With PBE+D3(BJ), we obtain for hexagonal WSSe (No. 187) (-1% (0001) biaxial strain) a direction-averaged hole mass m_h (harmonic mean) of 0.753 m0, a strain energy per atom of 3.084 meV per atom and an average in-plane stress (tensile positive) of -2.692 GPa.
Calculations on 4H-ZnS (P63mc before relaxation) with SevenNet-0 (machine-learned potential) yield a volume of 20.3 Å^3/atom. In the lab, ZnS (P63mc) shows a volume of 19.81 Å³/atom (4-layer polytype, diffraction).
With DFT-PBEsol, we obtain for monoclinic RbLiF2 (No. 15) (+2.4% axial strain in the [100] direction) an electron effective mass m* of 0.54 m0.
Calculations on hexagonal Fe3TlSe3 (No. 176) with DFT-PBE yield a ρ_calc of 6.948 g/cm^3, an average nearest-neighbor distance of 2.568 Å, a unit-cell edge length a of 8.951 Å, a unit-cell parameter c of 4.195 Å and an average Se-site bond length (4 nearest neighbors) of 2.467 Å.
With SCAN, we obtain for monoclinic TiO (C2/m) a computed band-gap energy of 0.00 eV.
With r2SCAN+rVV10, we obtain for trigonal RuIr3Ni2Si3 (No. 156) (-3% axial strain in the [0001] direction) a density of electronic states g(E) within roughly 0.2 eV on either side of the Fermi level of 0.659 states/eV per atom.
Calculations on ZrVSi2 (P21/m) with PET-MAD-S 1.6 (machine-learned potential) yield a ΔH_f of -0.62 eV atom⁻¹.
With DFT-PBEsol, we obtain for NiHfO3 (R3c) (on the lattice of NiTiO3) a largest on-site spin moment of 1.289 Bohr magnetons.
With DFT-PBEsol, we obtain for trigonal SiGe (No. 156) a computed band-gap energy of 0.30 eV. When Si0.5Ge0.5 (alloy, amorphous) is measured, the optical gap is 1.45 eV (film, hydrogenated a-Si,Ge:H, about 50 at.% Ge, glow discharge, Tauc plot).
Calculations on trigonal CdHgZnTe3 (No. 156) with DFT-PBE yield a unit-cell edge length a of 4.587 Å, a unit-cell parameter c of 11.26 Å, a ρ_calc of 6.163 g/cm^3 and an average nearest-neighbor distance of 2.774 Å.
With EAM (force field), we obtain for tetragonal Fe6CoPt (No. 123) (-2.4% axial strain in the [110] direction) a volume of 11.4 Å^3/atom.
Calculations on MgZnO2 (P3m1) (P3m1 order with 33% unlike pairs) with DFT-PBEsol yield a ΔH_f of -2.07 eV atom⁻¹.
Calculations on orthorhombic CdSnMgO3 (No. 25) (P = 12 GPa) with DFT-PBEsol yield a unit-cell edge length a of 3.131 Å, a b lattice parameter of 14.53 Å, a unit-cell parameter c of 3.168 Å, a ρ_calc of 6.991 g/cm^3 and an average nearest-neighbor distance of 2.095 Å.
With SCAN, we obtain for rhombohedral LiHTaNbO6 (No. 146) a direction-averaged hole mass m_h (harmonic mean) of 1.676 m0.
With r2SCAN+D3(BJ), we obtain for Ga4SeS3 (P3m1) a computed lowest direct bandgap of 1.887 eV.
Calculations on InScN2 (P4/mmm) with DFT (LDA) yield a Voigt–Reuss–Hill shear modulus of 126.7 GPa, a Young's modulus (Voigt–Reuss–Hill average) of 315.9 GPa, an elastic stiffness constant C11 of 403.4 GPa, an elastic stiffness constant C12 of 93.40 GPa and an elastic stiffness constant C13 of 135.7 GPa.
With DFT-PBEsol, we obtain for monoclinic Sc2InN3 (No. 12) (-1.5% axial strain in the [001] direction) a maximum first-shell In–neighbour separation r_max of 2.312 Å and a mean transverse strain ε_trans of 0.354 %.
With DFT (LDA), we obtain for rhombohedral PbZnSeTe (No. 160) a density of electronic states g(E) within roughly 0.2 eV on either side of the Fermi level of 0.119 states/eV per atom.
With DFT (r2SCAN), we obtain for monoclinic Hf2ZrTiO8 (No. 8) (-2% (010) biaxial strain) a unit-cell edge length a of 10.82 Å, a b lattice parameter of 4.007 Å, a unit-cell parameter c of 7.712 Å, a ρ_calc of 6.624 g/cm^3, an average nearest-neighbor distance of 1.984 Å and a distance from titanium to the closest atom in its first coordination shell of 1.896 Å.
With DFT-PBEsol, we obtain for cubic SrBi3 (No. 221) a Drude plasma energy ħω_p averaged over directions of 6.583 eV and a directionally averaged resistivity–mean free path product of 12.58 10⁻¹⁶ Ω m².
Calculations on rhombohedral LiSbF6 (No. 148) with DFT-PBEsol yield a volume of 13.2 Å^3/atom.
Calculations on monoclinic MgZn3O4 (No. 8) with vdW-DF2 yield a computed lowest direct bandgap of 1.443 eV. Measurements on MgZn3O4 (alloy, P63mc) find a band gap of 3.83 eV (film, optical absorption).
Calculations on rhombohedral VAl3O6 (No. 146) with DFT-PBE yield a largest on-site spin moment of 1.825 Bohr magnetons.
With PW91, we obtain for CdZnO2 (P3m1) (remark: doubtful: so small a gap may close between the k-points) a computed band-gap energy of 0.06 eV.
Calculations on MoRu (P-6m2) (-2.4% biaxial strain in the (0001) plane) with MACE-MPA-0 (machine-learned potential) yield a volume of 14.5 Å^3/atom.
With DFT-PBE, we obtain for anosovite-type Ta3N5 (-2.4% (001) biaxial strain) an electron effective mass m* of 0.37 m0.
Calculations on rhombohedral TiCr4C5 (No. 166) with DFT-PBEsol yield a density of electronic states g(E) within roughly 0.2 eV on either side of the Fermi level of 0.767 states/eV per atom, a spin polarisation near the Fermi level of 42.02 % and a largest on-site spin moment of 1.216 Bohr magnetons.
Calculations on tetragonal GeZrO3 (No. 99) with DFT (r2SCAN) yield a ΔH_f of -2.38 eV atom⁻¹.
With DFT (r2SCAN), we obtain for orthorhombic YSc5N6 (No. 47) (ε_biax = -3% in the (001) plane, all other strains zero) a strain energy per atom of 37.93 meV per atom and an average in-plane stress (tensile positive) of -17.53 GPa.
With DFT-PBEsol, we obtain for rhombohedral Ta4WC5 (No. 166) a ρ_calc of 14.85 g/cm^3, an average nearest-neighbor distance of 2.207 Å, a unit-cell edge length a of 3.129 Å, a unit-cell parameter c of 38.27 Å and an average Ta-site bond length (6 nearest neighbors) of 2.218 Å.
Calculations on monoclinic GeSi2 (No. 8) with PET-OMat-S (machine-learned potential) yield a volume of 21.4 Å^3/atom.
With MACE-MPA-0 (machine-learned potential), we obtain for orthorhombic TiTaAl4 (No. 74) a Voigt–Reuss–Hill shear modulus of 73.69 GPa and a Young's modulus (Voigt–Reuss–Hill average) of 188.3 GPa.